{"formula": "intermetallic YNi3AlTl", "sg": "Imma", "xc": "LAK", "near-Fermi-level density of states (DOS, window half-width ≈ 0.4 eV) [states/eV per atom]": 0.776}
{"formula": "Cd5Se3Te2(100)", "sg": "I-4m2", "case": "film thickness 4.4 Å", "xc": "HSE06", "ionisation energy [eV]": 5.96}
{"formula": "scandium zinc nitride Sc3ZnN", "sg": "Imma", "case": "Zn_N^0, supercell of 30 atoms", "xc": "HISS", "remark": "doubtful: the moment doesn't fit the electron count, so bands are partly filled on this k-mesh", "computed gap between the highest occupied and lowest unoccupied levels [eV]": 0.000, "net spin magnetic moment per cell [Bohr magnetons]": 0.750, "largest atomic spin magnetic moment [Bohr magnetons]": 0.092}
{"formula": "delafossite copper gallium oxide", "sg": "R-3m", "case": "Ru_Ga, Ru doping level: 25%", "observed": "undoped CuGaO2 (R-3m): band gap = 2.55 eV (powder, optical absorption)", "xc": "evGW@r2SCAN", "computed max. energy gap near EF [eV]": 1.476, "computed gap between the highest occupied and lowest unoccupied levels [eV]": 1.476}
{"formula": "RbSb2Se4", "sg": "P-1", "case": "S_Se (site 3 of 4), 1/24 substitution", "xc": "B1WC", "computed max. energy gap near EF [eV]": 1.789, "computed gap between the highest occupied and lowest unoccupied levels [eV]": 1.789}
{"formula": "GaB3N2P2", "sg": "Cm", "case": "V_P^0 (next to 2 B), supercell of 32 atoms", "xc": "rVV10", "near-Fermi-level density of states (DOS, window half-width ≈ 0.4 eV) [states/eV per atom]": 0.154}
{"formula": "Rb2BaCd2SeS3", "sg": "Cm", "xc": "PBEsol", "heat of formation [eV/atom]": -1.15}
{"formula": "calcium rhodium nitride CaRhN", "sg": "P4/mmm", "case": "F_N, 1/8 substitution", "xc": "r2SCAN+rVV10", "near-Fermi-level density of states (DOS, window half-width ≈ 0.4 eV) [states/eV per atom]": 0.482}